Computed values

formula, space group, case, method, result, experiment
rhombohedral InGa₂AlO₆, "R3, no. 146", "Ge_Al defect, 1 in every 4 substituted", PBEsol, substitution energy 4.83 eV, -
trigonal Al₂NP, "P3m1, no. 156", -, PBE, a 3.487 Å; unit-cell edge length c 5.800 Å; crystal density 2.691 g/cm3; mean nearest-neighbor separation 2.037 Å; mean nearest-neighbour (NN) separation for aluminum 1.990 Å, -
LaPd2In, P63/mmc, -, PBEsol, a 4.624 Å; unit-cell edge length c 9.221 Å, "a = 4.649, c = 9.362 Å (powder X-ray diffraction)"
monoclinic PdNiSi₂ (001) surface, "P2₁/m, no. 11", 5.9 Å thick layer, r2SCAN, surface energy 1.79 J/m^2, -
CuPt-ordered In₂SbAs (112̄0) surface, -, 8.9 Å thick layer, HSE06, ionisation energy 5.08 eV, -
Li2SrGeS4, I-42m, "Al substituting for Ge, under +0.8% of biaxial strain in the (001) plane, 1 in 4", LDA, a 6.505 Å; unit-cell edge length c 7.474 Å; mean dopant–neighbour distance over the 4 closest atoms 2.232 Å; change in average atomic volume -0.510 %, -
rhombohedral InGaS₂, "R3m, no. 160", -, HSE06, calculated band gap 1.79 eV, -
rocksalt TaC, -, -, AM05, "near-Fermi-level density of states (DOS, window half-width ≈ 0.4 eV) 0.308 states/eV per atom", -